Compound, Space group, Case, Functional, Remark, Net magnetic moment [μB/atom], experimental value
AuMnSi, F-43m, -, DFT (r2SCAN), -, 1.36, -
MnMoGe2, P21, "+2% biaxial strain in the (001) plane, other dimensions held", DFT (PBE), -, 0.67, -
CoNi2, Fm-3m, -, DFT (PBEsol), -, 1.07, -
LuVIn, Fmm2, -, DFT (PBEsol), -, 0.00, -
half-Heusler NiMnSb, F-43m, +1.2% uniaxial strain along [001], TPSS, -, 1.33, "unstrained NiMnSb (F-43m): saturation moment per atom 1.34 μB (polycrystal, 5 K, SQUID magnetometry)"
CoZn, P-6m2, "+2.25% biaxial strain in the (0001) plane, other dimensions held", DFT (PBE), -, 0.69, -
Gd2W3Si4, P21/c, -, PBE+U, -, 1.56, -
CoSb2S4, -, two-dimensional crystal, DFT (PBE), -, 0.14, -
Fe4RhCo3, P4/mmm, at 9 GPa, DFT (PBEsol), -, 2.15, -
Mn3Al, I4/mmm, -1% biaxial strain in the (001) plane, DFT (PBEsol), -, 0.38, -
Mn2ZrO4, P4322, -, DFT (r2SCAN), -, 0.00, -
Lu2Mn3Sb3O14, C2/m, -, DFT (r2SCAN), -, 0.64, -
Nb3NiSe6, P6322, -, SCAN, not the ground state, 0.15, -
Ba2Ni2OS2F2, I4/mmm, -, DFT (PBEsol), -, 0.05, -
La3FeAl2O9, P-3m1, +3.6% shear strain between [1-100] and [11-20], DFT (PBE), doubtful, 0.33, -
BaMnAsCl, Cm, +1.2% biaxial strain in the (001) plane, vdW-DF-C09, -, 0.00, -